Calculated properties

crystal  symmetry  system  measured  method  remark  result
In<sub>3</sub>Ga<sub>2</sub>PAs<sub>4</sub>  No. 160  -  -  PBEsol  -  E<sub>f</sub> -0.22 eV per atom
fluorite-type platinum dialuminide  -  (001) in-plane biaxial strain of +1%  -  MEAM (force field)  -  lowest zone-center optical phonon frequency (negative if imaginary) 337.6 cm-1
Cd<sub>2</sub>SbBr  No. 156  under 4 GPa pressure  -  PBE+D3(BJ)  -  volume strain ε<sub>V</sub> -9.319 %
Fe2PtNi  Pmmm  -  -  PET-OMat-S (machine-learned potential)  -  volume per atom 12.7 Å³/atom
O3-type sodium thiochromite  -  -  -  PBEsol  -  net magnetization 0.75 Bohr magnetons per atom
EuPdZn<sub>2</sub>In<sub>2</sub>  No. 63  -  -  PBE+U  -  largest local magnetic moment (spin contribution) 6.740 Bohr magnetons
AgLiSe  No. 123  -  -  PBE  without LO-TO splitting  top zone-centre optical mode 260 cm-1
K<sub>2</sub>BrI  No. 123  strained +4.5% in shear between [100] and [001]  -  CHGNet 0.3.0 (machine-learned potential)  -  strain energy per atom 0.071 meV atom⁻¹; shear stress σ<sub>s</sub> -0.011 GPa
MoGaAs  No. 107  -  -  PET-OMAD-S (machine-learned potential)  -  E<sub>f</sub> -0.25 eV per atom
Mn<sub>3</sub>Ni<sub>2</sub>AgP<sub>3</sub>  No. 38  -  -  RPBE  doubtful: it includes the strain energy of another functional's geometry  E<sub>f</sub> -0.22 eV per atom
AgMg  No. 166  -  -  AM05  -  ρλ along the c-axis 9.030 10⁻¹⁶ Ω m²
TiIrO<sub>4</sub>  No. 14  [001] axis strained uniaxially by -0.5%  -  PBEsol  -  cell length a 5.514 angstrom; b-axis lattice constant 4.631 angstrom; lattice parameter c 5.429 angstrom; mass per unit volume 8.008 g/cm³; average nearest-neighbour interatomic distance 1.942 angstrom; shortest center-to-vertex distance in the O coordination polyhedron 1.935 angstrom
AlIn4GaS6  -  sheet  -  r2SCAN+D4  -  theoretical band gap 2.28 eV
Mg<sub>3</sub>CdF<sub>8</sub>  No. 221  -  -  HSE06@PBE  -  theoretical E<sub>g</sub> (direct) 6.870 eV
germanium  -  -  volume 22.64 Å³/atom (298 K, diffraction)  GFN1-xTB (tight binding)  -  volume per atom 24.4 Å³/atom
LiGeNbO<sub>5</sub>  No. 62  -  -  PBE  -  maximum distance from O to its first-shell neighbors 1.907 angstrom
B2 TiRu  Pm-3m  -  -  PET-OMat-S (machine-learned potential)  without LO-TO splitting  top zone-centre optical mode 214 cm-1
SnSi2Ge3  I-4m2  -1.5% biaxial strain in the (001) plane  -  PET-OMat-S (machine-learned potential)  without LO-TO splitting  top zone-centre optical mode 379 cm-1
LuYNi<sub>2</sub>In  No. 38  ε<sub>biax</sub> = +3% in the (100) plane, all other strains zero  -  MACE-MPA-0 (machine-learned potential)  -  strain energy per atom 18.89 meV atom⁻¹; mean in-plane stress (negative in compression) 4.613 GPa
AuCuO  No. 67  -  -  PBEsol  -  theoretical band gap 0.18 eV
FeCoNi  No. 156  [0001] axis strained uniaxially by -3%  -  PBE  -  DOS within ~0.2 eV of E<sub>F</sub> 1.221 states/eV per atom; mean Fermi speed 2.412 10⁵ m/s; spin polarization around the Fermi energy -70.10 %; largest local magnetic moment (spin contribution) 2.461 Bohr magnetons
AgAuSc<sub>2</sub>O<sub>4</sub>  No. 187  -  -  revPBE  doubtful: it includes the strain energy of another functional's geometry  E<sub>f</sub> -2.17 eV per atom
SnGeSeTe  No. 25  -  -  LDA  -  bulk modulus B 45 GPa
KInSn  No. 216  -  -  PBEsol  -  E<sub>f</sub> -0.12 eV per atom